Calculated properties

Formula, Space group, System, Theory, Volume per atom [Å3/atom], measured
MgSnZn₃O₅, Imm2, -, SOGGA, 13.0, -
AlIn2B2As5, Cm, -, r²SCAN, 20.6, -
Ta₂W₃Ru₂, R3̄m, -, PET-MAD-S 1.6 (machine-learned potential), 15.8, -
NbGeAs, P4/nmm, -, r²SCAN, 17.0, -
Rh₅Au, P4/mmm, -, optB88-vdW, 14.7, -
Sc3Ru2Ni, P4/mmm, -, PBEsol, 15.7, -
Y₂CuAg, Amm2, -, HSE06, 23.6, -
Nb₄Co₃Ir, I4/mmm, -3% uniaxial strain along [110], r²SCAN+SOC, 14.4, -
Pt₃Li₂, P3̄m1, -, LDA, 13.6, -
LiAlSn2O6, R3, -, PBEsol, 10.6, -
RhIn₂, P4/mmm, -, WC, 21.2, -
BaRuCuGe₂, I4̄m2, -, PBEsol, 20.5, -
SrAlGaPo₄, I222, -, vdW-DF-cx, 34.3, -
Ag₃PO₄, P3̄m1, +0.5% uniaxial strain along [11-20], HSE06, 14.5, unstrained Ag3PO4 (P-43n): volume = 13.68 Å³/atom (diffraction)
NiO₂, P6₃mc, +1.5% biaxial strain in the (0001) plane, PET-OMat-S+D3(BJ) (machine-learned potential), 10.2, -
ZnTe, -, -, r²SCAN+SOC, 28.6, volume = 28.22 Å³/atom (diffraction)
YPd₂AgGa₂, P3̄m1, -, r²SCAN, 17.9, -
KHTe, P1, -, HSE06, 29.8, -
Co₄HfTaSi₄, Cmmm, -, r²SCAN+rVV10, 12.7, -
AlSbSiS, P3m1, -, optB86b-vdW, 25.5, -
BaMgAg₂, R3̄m, -, PBEsol, 27.4, -
BiTlF₆, R3̄, -1.2% biaxial strain in the (10-10) plane, r²SCAN, 17.3, -
HfScZn₂, Fm3̄m, -, rSCAN, 18.0, -
Al₂S₂BrI, Pmm2, -, MACE-MPA-0+D3(BJ) (machine-learned potential), 24.3, -
CdGaAlSTeSe₂, P1, -, r²SCAN, 27.1, -
Hf₂CuGe, P4/mmm, -, PBEsol, 16.9, -
Cu2In2Te3S, C2, -, PET-OMat-S (machine-learned potential), 28.5, -
SnGe₄Se₆, C2/m, -, HSE06, 25.4, -
Zr2Co2Sn, Cmmm, -, AM05, 17.0, -
HfPbSe3Te, P3m1, -, HSE06+D3(BJ), 26.0, -
Sn3Ge8Pb, P3m1, -2.25% biaxial strain in the (11-20) plane, r²SCAN+rVV10, 26.1, -
W₂Mo₂Si₇Ge, I4mm, at 1.5 GPa, PBEsol, 13.4, -